First-principles data

With MACE-MPA-0 (machine-learned potential), we obtain for the Ti-Cu-Sn compound TiCuSn in P63mc, no. 186 (+4.5% [1-100]/[11-20] shear strain) an energy relative to the unstrained cell of 6.552 meV/atom and a shear stress of 2.716 GPa.
Calculations on magnesium tin zinc oxide (MgSn2ZnO4) in P4/nmm, no. 129 (P = 3 GPa) with MACE-MPA-0+D3(BJ) (machine-learned potential) yield a volume of 13.9 Å³/atom.
Calculations on hafnium vanadium nitride (HfVN2) in P-6m2, no. 187 with SevenNet-l3i5 (machine-learned potential) yield an elastic constant C44 of 102.2 GPa, a Poisson's ratio (Hill average) of 0.311, a longitudinal speed of sound in a polycrystal of 6.479 km/s, a transverse speed of sound in a polycrystal of 3.390 km/s and an elastic Debye temperature of 519.0 K.
Calculations on titanium zirconium tantalum selenide (TiZr2TaSe8) in C2/m, no. 12 with RPBE (remark: doubtful: the average over energy may be far from the value at the Fermi level itself, and can even change the other way) yield a density of states within about 0.4 eV of the Fermi level of 0.347 states/eV per atom.
With GLLB-SC, we obtain for ZrGeSi4N8 in F-43m a calculated band gap of 4.46 eV.
With TPSS, we obtain for Sn5Si3 in Cm (remark: doubtful: it includes the strain energy of another functional's geometry) an energy of formation of 0.17 eV/atom.
Calculations on potassium lithium bismuth oxide (KLiBi2O6) in R3, no. 146 with PBEsol (remark: doubtful) yield a hole mass (harmonic mean over directions) of 2.782 m_e.
Calculations on ZnB4In in Pmmm with SevenNet-0 (machine-learned potential) (remark: doubtful: it relaxed to a cell whose proportions differ from the given one's by over 8%; without LO-TO splitting) yield a top optical phonon of 910 cm-1.
Calculations on chromium silver telluride (Cr2AgTe4) in Fd-3m, no. 227 (biaxial ε_∥ = +0.5%, (001) plane) with PET-OMat-S (machine-learned potential) yield a volume of 27.3 Å³/atom. As measured, unstrained Cr2AgTe4 (Fd-3m) has a volume of 26.25 Å³/atom (diffraction).
Calculations on Y2GaN3 in I4/mmm with PBE yield a calculated band gap of 0.77 eV.
With HSE06@PBE, we obtain for CaSrNF in R3m, no. 160 a calculated smallest direct gap of 2.973 eV.
Calculations on strontium titanium oxide (SrTiO3) in Amm2, no. 38 (biaxial ε_∥ = -1%, (010) plane) with HSEsol yield a calculated band gap of 3.40 eV. Measurements on unstrained SrTiO3 (Pm-3m) find a band gap of 3.2 eV (bulk).
With r2SCAN, we obtain for an ultrathin sheet of titanium zirconium sulfide (TiZr2S6) (uniaxial ΔL/L_0 = +2.4% along the in-plane direction orthogonal to a shortest lattice vector) an ionization energy of 6.49 eV.
Calculations on indium gallium aluminum arsenide (In2Ga3AlAs6) in Cm, no. 8 (biaxial ε_∥ = +1%, (001) plane) with PBEsol yield a lattice constant a of 15.39 Å, a lattice constant b of 4.132 Å, a lattice constant c of 9.712 Å, a density of 5.122 g/cm³, a mean distance to the nearest neighbour of 2.487 Å and a shortest distance from In to its first shell of neighbours of 2.585 Å.
Calculations on sodium gold nitride (NaAu2N) in P4/mmm, no. 123 with MACE-MPA-0 (machine-learned potential) yield a volume of 22.0 Å³/atom.
With MACE-MPA-0 (machine-learned potential), we obtain for magnesium zinc telluride (MgZn2Te3) in P3m1, no. 156 (P = 2 GPa) a volume of 30.1 Å³/atom.
Calculations on Cr2PAs in Pmn21, no. 31 (under uniaxial strain of +3% in the [010] direction, other dimensions fixed) with LDA yield a density of states within about 0.2 eV of the Fermi level of 0.959 states/eV per atom, a spin polarisation near the Fermi level of 39.81 % and a largest spin moment on one atom of 1.081 μB.
Calculations on the Fe-Co-Ni compound Fe4CoNi3 in I4/mmm, no. 139 (uniaxially strained by -1.5% along [001]) with PBEsol yield a volume of 10.7 Å³/atom.
Calculations on Cu in Fm-3m with LDA yield an elastic constant C44 of 100.2 GPa. Experimentally, it has a C44 of 75.8 GPa (fcc).
With r2SCAN, we obtain for Ga4B2N3As3 in Cm, no. 8 (constrained to the Ga4B2N3Sb3 lattice) a density of states within about 0.4 eV of the Fermi level of 0.220 states/eV per atom.
Calculations on platinum nickel silicide (Pt3NiSi4) in Pm, no. 6 (biaxial ε_∥ = +1%, (001) plane) with PET-MAD-S 1.6 (machine-learned potential) yield a volume of 14.5 Å³/atom.
Calculations on manganese hafnium silicide (MnHfSi) in P63/mmc, no. 194 with PBEsol (remark: doubtful) yield a density of 9.973 g/cm³, a mean distance to the nearest neighbour of 2.510 Å, a lattice constant a of 4.098 Å, a lattice constant c of 5.989 Å and a mean distance from the Mn site to its 3 nearest neighbours of 2.366 Å.
Calculations on the Co-Ag compound CoAg in P-6m2, no. 187 with EAM (force field) yield a shear modulus (Hill average) of 45.85 GPa, a Young's modulus (Hill average) of 124.3 GPa, an elastic constant C11 of 225.9 GPa, an elastic constant C12 of 130.1 GPa, an elastic constant C13 of 95.93 GPa and an elastic constant C33 of 202.2 GPa.
With PBE, we obtain for the Li-Mg compound LiMg in P-6m2, no. 187 (biaxial ε_∥ = +1.5%, (10-10) plane) a density of states within about 0.2 eV of the Fermi level of 0.473 states/eV per atom, a mean Fermi velocity of 8.242 10⁵ m/s, an energy relative to the unstrained cell of 0.756 meV/atom and a mean in-plane stress, positive in tension of 0.389 GPa.
With LDA, we obtain for the Ti-Nb-Ni-Al compound Ti3NbNi2Al6 in P2/m, no. 10 a density of states within about 0.4 eV of the Fermi level of 0.602 states/eV per atom.
With PBE, we obtain for an ultrathin sheet of W2MoS3Se3 a lattice constant a of 3.254 Å, a lattice constant b of 16.87 Å, a mean distance to the nearest neighbour of 2.455 Å, a height between the outermost atoms of 3.434 Å, a shortest distance from S to its first shell of neighbours of 2.403 Å and a longest distance from S to its first shell of neighbours of 2.427 Å.
With PBE, we obtain for zinc-blende SiGe (remark: doubtful: it includes the strain energy of another functional's geometry) an energy relative to the Cm structure of 8.56 meV/atom.
With PBE+U, we obtain for lithium iron selenide (Li2FeSe3) in C2/m, no. 12 a density of states within about 0.4 eV of the Fermi level of 0.318 states/eV per atom, a spin polarisation near the Fermi level of 84.11 % and a largest spin moment on one atom of 3.556 μB.
With PBEsol, we obtain for TiTa in P3m1 (at 1.5 GPa) a change in volume of -0.926 %.
Calculations on MgCdHg3ZnTe6 in P1, no. 1 (uniaxially strained by +3.6% along [010]) with PET-OMAD-S (machine-learned potential) yield a volume of 33.5 Å³/atom.
Calculations on SnSi3 in Pmn21 (on the lattice of GeSi3) with PBE yield a mean distance to the nearest neighbour of 2.329 Å and a mean distance from the Sn site to its 4 nearest neighbours of 2.502 Å.
Calculations on tin tungsten oxide (SnWO5) in Pm, no. 6 (uniaxially strained by -1.2% along [100]) with PBEsol yield a longest distance from Sn to its first shell of neighbours of 2.157 Å and a mean transverse strain of 0.173 %.